Computed values

ordered HgTe$_{0.75}$Se$_{0.25}$ (space group P$\bar{4}$3m), [110] axis strained uniaxially by +0.8% by PET-OMAD-S (machine-learned potential) → atomic volume 33.2 Å^3/atom
GdCo$_4$B$_4$ (space group P4$_2$/nmc) by MACE-MPA-0 (machine-learned potential) → atomic volume 9.8 Å^3/atom
TaWMo$_2$P$_4$ (space group Amm2), +2% equibiaxial strain in (001) by PET-OMat-S (machine-learned potential) → atomic volume 15.3 Å^3/atom
SnSi3CGe3 (space group Cm), +0.5% biaxial strain in the (100) plane by GGA-PBEsol → atomic volume 19.8 Å^3/atom
MoRh (space group P-6m2) by GGA-PBE → atomic volume 14.9 Å^3/atom
RuCoPtSi$_6$ (space group I4mm) by PET-OMat-S (machine-learned potential) → atomic volume 14.8 Å^3/atom
Ta$_2$Nb$_2$TiC$_5$ (space group Cm), -1.2% equibiaxial strain in (010) by PET-OMAD-S (machine-learned potential) → atomic volume 10.6 Å^3/atom
InGa2P2As (space group Imm2) by PET-OMAD-S (machine-learned potential) → atomic volume 22.6 Å^3/atom
ordered PdSi$_{0.25}$Ge$_{0.75}$ (space group I4mm), [100] axis strained uniaxially by -2.4% by PBE+rVV10L → atomic volume 15.4 Å^3/atom
NaSr$_2$CBr (space group P4mm) by GGA-PBE → atomic volume 30.8 Å^3/atom
C15 ZrZn2 (space group Fd-3m), -1% uniaxial strain along [001] by GGA-PBEsol → atomic volume 15.9 Å^3/atom; vs measured: unstrained ZrZn2 (Fd-3m): volume = 16.86 Å³/atom (diffraction)
Sr$_2$HfTiO$_6$ (space group I4/m) by GGA-PBEsol → atomic volume 12.6 Å^3/atom
CdZn$_4$S$_3$Se$_2$ (space group R3m) by DFT-LDA → atomic volume 21.2 Å^3/atom
Hf$_4$Zr$_3$Mn (space group Pmm2) by GGA-PBE → atomic volume 21.8 Å^3/atom
Ti$_4$CN$_3$ (space group Cmmm), -0.5% equibiaxial strain in (100) by AM05 → atomic volume 9.4 Å^3/atom
Mn$_2$PtPd (space group Pmmm) by r²SCAN → atomic volume 14.8 Å^3/atom
CdPbSSe (space group R3m) by GGA-PBEsol → atomic volume 31.2 Å^3/atom
CaSrZr$_2$O$_6$ (space group P4/mmm) by SevenNet-l3i5 (machine-learned potential) → atomic volume 14.6 Å^3/atom
hexagonal close-packed lithium by GGA-PBEsol (remark: doubtful) → atomic volume 20.4 Å^3/atom; vs measured: volume = 21.34 Å³/atom (78 K, diffraction)
ordered Sn$_{0.25}$Si$_{0.75}$O$_2$ (space group C2/m), +0.5% equibiaxial strain in (100) by rigid-ion Morse (force field) → atomic volume 9.2 Å^3/atom
Ba$_2$LaCu$_3$O$_7$ (La-123) (space group Pmmm) by PET-OMAD-S (machine-learned potential) → atomic volume 13.6 Å^3/atom
ordered Hf$_{1.5}$Zr$_{0.5}$N (space group Amm2) by PET-OMat-S (machine-learned potential) → atomic volume 15.7 Å^3/atom
ordered GeS$_{0.25}$Se$_{0.75}$ (space group Pm), -2% equibiaxial strain in (001) by DFT-LDA → atomic volume 20.5 Å^3/atom
YTlS$_2$ (space group P6$_3$/mmc) by PET-OMAD-S (machine-learned potential) → atomic volume 25.0 Å^3/atom